DFT results

Within DFT-HSE06, zinc-blende AlP in F-43m is found to have a computed Eg of 2.41 eV. As measured, it has a band gap of 2.45 eV (300 K, indirect).

Within DFT-r2SCAN, beta′-ZnAg in Pm-3m, cubic ((001) plane strained biaxially by -0.75%) is found to have a mean density of states in a window of roughly ±0.2 eV centred on EF of 0.235 states/eV per atom, a ⟨vF⟩ of 15.26 10⁵ m/s, an energy relative to the unstrained structure of 0.982 meV per atom and an average in-plane stress (tensile positive) of -0.881 GPa.

Within DFT-PBE, TaSbO5 in Cmcm, orthorhombic is found to have a computed min. direct gap of 0.791 eV.

Si3GeSn2 in Imm2 (+2% biaxial strain in the (001) plane, other dimensions held) was studied in DFT-r2SCAN, where its mean nearest-neighbor separation equals 2.516 Å, its smallest first-neighbour distance of tin equals 2.604 Å and its maximum first-shell Sn–neighbour separation r_max equals 2.776 Å.

Within optB86b-vdW, Co in Fm-3m is found to have an elastic stiffness c12 of 182.6 GPa, an elastic stiffness c44 of 153.3 GPa and a largest local spin magnetic moment μ_spin of 1.611 μ_B. Measurements on it find a C12 of 160 GPa (298 K) and a C44 of 92 GPa (298 K). Measurements on Co (cubic close-packed (fcc), nanocrystalline, Fm-3m) find an ordered moment of 1.8 μB (film, 21.6 nm, for Co, 300 K, SQUID magnetometry).

TaSbI in P-6m2, hexagonal was studied in r2SCAN+D3(BJ), where its ρ_calc equals 9.036 g/cm3, its mean nearest-neighbor separation equals 2.847 Å, its length of lattice vector a equals 3.431 Å, its length of lattice vector c equals 30.98 Å and its first-shell ⟨d⟩ at the Sb site equals 2.975 Å.

Within PBE+D3+SOC, TeI2 in P42/mnm (at 2 GPa) is found to have a cell volume per atom of 40.0 Å^3/atom.

InGa3Te4 in P3m1 was studied in PBE+D3(BJ) (remark: doubtful: the gap is so narrow that the bands may be inverted), where its hole effective mass (harmonic mean over directions) equals 0.092 m_0.

SiC in I-4m2, tetragonal was studied in Tersoff (force field), where its cell volume per atom equals 10.7 Å^3/atom. As measured, SiC (R3m) has a volume of 10.33 Å³/atom (diffraction).

Si6CSn5 in Cm, monoclinic was studied in DFT-PBE, where its E_form equals 0.28 eV per atom.

NbTi4N5 in I4/m, tetragonal ((001) plane strained biaxially by -1.5%) was studied in PET-OMat-S (machine-learned potential), where its cell volume per atom equals 9.7 Å^3/atom.

Within BLYP, ZrSrN2 in R-3m, rhombohedral is found to have a cell volume per atom of 15.3 Å^3/atom.